Calculated properties

AlB₅N₆ [Amm2] was studied in rev-vdW-DF2 (remark: doubtful: it includes the strain energy of another functional's geometry), where its formation energy equals -1.10 eV/atom.

h-boron nitride (biaxial ε_∥ = -3%, (0001) plane) was studied in vdW-DF, where its m_e* equals 0.54 m_e.

FeCo₂NiB₂ [Cm] (biaxial ε_∥ = +1%, (001) plane) was studied in DFT (PBE), where its unit-cell parameter a equals 7.099 Å, its b equals 4.254 Å, its cell parameter along the c axis equals 5.010 Å, its D_calc equals 7.886 g/cm³, its nearest-neighbor distance averaged over all atoms equals 2.093 Å and its d_min(Ni–first shell) equals 2.144 Å.

Mn₂InO₄ [Fd3̄m] was studied in PBE+U, where its mean atomic volume equals 12.7 Å³ per atom.

Within rSCAN, SiSn [Fmmm] is found to have a calculated band gap of 0.00 eV.

c-zirconia (1.5 GPa) was studied in HSE06@PBE, where its calculated smallest direct gap equals 5.615 eV. As measured, ZrO2 (monoclinic, P21/c) at ambient pressure has a smallest direct gap of 5.3 eV (electron energy loss spectroscopy).

FeNiB₂ [Pmc2₁] was studied in WC, where its calculated band gap equals 0.00 eV.

SrCu₂P₂O₆ [I4/mcm] was studied in WC, where its formation energy equals -1.38 eV/atom.